DFT results

| Crystal | Symmetry | Functional | Result | measured |
|---|---|---|---|---|
| CuN₂Zr₄ | Cmcm | r2SCAN | reflectivity at 450 nm 45 %; reflectivity at 550 nm 51 %; reflectivity at 633 nm 51 %; reflectivity at 650 nm 51 % | - |
| C₁₄H₁₀ClN₃O₃S | P1̄ | r2SCAN+rVV10 | average Bader charge of C 0.21 e; average Bader charge of H 0.18 e; average Bader charge of O -0.73 e; average Bader charge of N -0.76 e; average Bader charge of S 0.01 e; average Bader charge of Cl -0.23 e | - |
| Au2BiP2 | Cmcm | r2SCAN | L* 78; a* value -2; color parameter b* 6; CIELAB chroma C* 6 | - |
| Ir₂TcW | Cmcm | r2SCAN | L* 80; a* value 0.00; color parameter b* -3; CIELAB chroma C* 3 | - |
| Li2Ti2CoRhSn2 | P-4m2 | r2SCAN | energy above the ground-state hull 17 meV per atom; cohesive energy of the solid 4.20 eV/atom; mass density 7.20 g/cm3; heat of formation with spin-orbit effects included -0.547 eV/atom | - |
| BrInSb₂Se₄ | C2/m | r2SCAN+rVV10 | Br quadrupolar coupling constant C_Q (absolute value) 113 MHz; highest Br NQR frequency 57.1 MHz | - |
| Cs₂EuSb₂Sr | P4̄m2 | r2SCAN+rVV10 shifted to the HSE06 gap | RI (long-wavelength limit) 2.32; ion-clamped dielectric constant 5.37; real part of the complex refractive index at 589 nm 2.68; optical anisotropy Δn in the long-wavelength limit 0.003; optical anisotropy Δn (589 nm) 0.046; direct absorption onset at α = 1 μm⁻¹ 2.01 eV | - |
| Ba₂CeFeO₆ | Fm3̄m | r2SCAN+U | Ba 5p electron count per atom (filled states) 5.9; occupied Ba 5p band center relative to the Fermi level -11.41 eV; Ce 5d electron count per atom (filled states) 1.7; occupied Ce 5d band center relative to the Fermi level -3.33 eV; Ce 4f electron count per atom (filled states) 0.9; occupied Ce 4f band center relative to the Fermi level -2.06 eV | - |
| Sr2CaPd3Bi4 | P-4m2 | r2SCAN+rVV10 | heat of formation -0.69 eV/atom | - |
| Mg₂O₆SbSc | R3 | r2SCAN shifted to the HSE06 gap | direct absorption onset at α = 1 μm⁻¹ 5.79 eV; calculated absorption threshold measured from the band-gap energy 0.08 eV; direct absorption onset at α = 10 μm⁻¹ 6.09 eV; α_direct at λ = 589 nm 0.00 per μm; photovoltaic efficiency limit of a 0.5 μm film from direct optical transitions 0.0 % | - |
| NiP₈Ru₃ | P2/m | HSE06 | calculated bandgap energy 0.00 eV | - |
| P₃YZr₂ | Immm | r2SCAN | unscreened intraband plasma energy 5.23 eV; smallest principal value of unscreened ħω_p 4.66 eV; lowest plasmon energy 17.94 eV; fraction of incident sunlight absorbed by an opaque specimen 49 %; daylight transmission at 10 nm thickness 47 %; hyperbolic spectral bandwidth Δ(ħω) 0.00 eV | - |
| C₉H₁₈N₄O₂ | P1̄ | r2SCAN+rVV10 | CBM effective mass 4.50 m_e | - |
| Y4InGe3 | Pmm2 | r2SCAN | heat of formation -0.88 eV/atom | - |
| Co₂Sc₂Zr₃ | C2/m | r2SCAN | elastic stiffness C11 134 GPa; elastic stiffness C12 62.2 GPa; elastic stiffness C13 63.1 GPa; elastic stiffness C22 154 GPa; elastic stiffness C23 62.3 GPa; elastic stiffness C33 141 GPa | - |
| La3Mg2Pd4 | C2/m | r2SCAN | L* 77; a* value 3; color parameter b* 11; CIELAB chroma C* 12 | - |
| rock salt scandium monoantimonide | Fm3̄m | r2SCAN+rVV10 | bulk modulus 73 GPa | bulk modulus 58 GPa (powder, synchrotron X-ray diffraction under pressure) |
| C₁₂H₁₀CoN₄O₆V₂ | P1̄ | r2SCAN+rVV10 | Weiss constant θ -22 K | - |
| ordered K₁.₅Na₀.₅TlCl₃ | C2/m | r2SCAN+rVV10 shifted to the HSE06 gap | direct absorption onset at α = 1 μm⁻¹ 4.91 eV; calculated absorption threshold measured from the band-gap energy 0.11 eV; direct absorption onset at α = 10 μm⁻¹ 5.34 eV; α_direct at λ = 589 nm 0.00 per μm; photovoltaic efficiency limit of a 0.5 μm film from direct optical transitions 0.0 % | - |
| Ba₂FeO₆Pd | Fm3̄m | r2SCAN+U | ⟨V_Bader⟩(Ba) 20.5 Å3; ⟨V_Bader⟩(Fe) 7.3 Å3; ⟨V_Bader⟩(Pd) 10.6 Å3; ⟨V_Bader⟩(O) 11.8 Å3 | - |
| Tb2HfS5 | Pnma | r2SCAN | mean atomic volume 20.3 Å3/atom | - |
| Ni7SiAs2P2 | I4/mmm | r2SCAN | ε_2 at 0.5 eV excluding the intraband (Drude) term 44; ε_2 at 0.75 eV excluding the intraband (Drude) term 56; ε_2 at 1 eV excluding the intraband (Drude) term 40; ε_2 at 1.25 eV excluding the intraband (Drude) term 41; ε_2 at 1.5 eV excluding the intraband (Drude) term 45; ε_2 at 2 eV excluding the intraband (Drude) term 23 | - |
| B₃NbW | Cmcm | r2SCAN | ε_2 at 3 eV excluding the intraband (Drude) term 12; ε_2 at 5 eV excluding the intraband (Drude) term 11 | - |
| BaSrCoF6 | P-31c | r2SCAN+U shifted to the HSE06 gap | RI (long-wavelength limit) 1.45; ion-clamped dielectric constant 2.11; real part of the complex refractive index at 589 nm 1.46; optical anisotropy Δn in the long-wavelength limit 0.016; optical anisotropy Δn (589 nm) 0.016; constringence 83 | - |